crystal	space group	case	method	remark	calculated smallest direct gap [eV]	lab value
w-boron nitride	-	pressure: 8 GPa	GW (G0W0@PBE)	-	10.29	BN (hexagonal (layered), P63/mmc): smallest direct gap = 6.42 eV (film, 300 K, photocurrent excitation spectroscopy)
Ca2FeI6	Fm-3m	on the lattice of Sr2FeI6	LDA	doubtful: the gap is so narrow that the bands may be crossed or inverted	0.477	-
lead titanate (PbTiO3)	Amm2	-	HSE06	-	3.714	-
BaSrZr2O6	P4/mmm	+1.8% shear strain between [100] and [001]	r2SCAN	-	3.781	-
platinum dioxide (PtO2)	-	two-dimensional crystal	PBEsol	-	2.176	-
Sn3GeSi2N8	C2	+0.8% uniaxial strain along [010]	HSE06@PBE	-	2.247	-
GeSi2	C2/m	-	PBE0@PBE	-	2.290	-
cubic barium fluoride	Fm-3m	under uniaxial strain of -0.8% in the [111] direction	WC	-	6.879	unstrained BaF2 (Fm-3m): smallest direct gap = 11.0 eV (far-UV reflectance)
ordered W0.5Mo0.5Te2	P-3m1	-	r2SCAN+rVV10	-	0.970	-
ordered BeS0.8Se0.2	I-4m2	-	PBE	-	2.958	-
Li3AlN2	I41/amd	-	HSE06@PBE	-	1.444	Li3AlN2 (cubic, Ia-3): band gap = 4.4 eV
Ga2Te2ClI	-	two-dimensional crystal	HSE03	-	2.579	-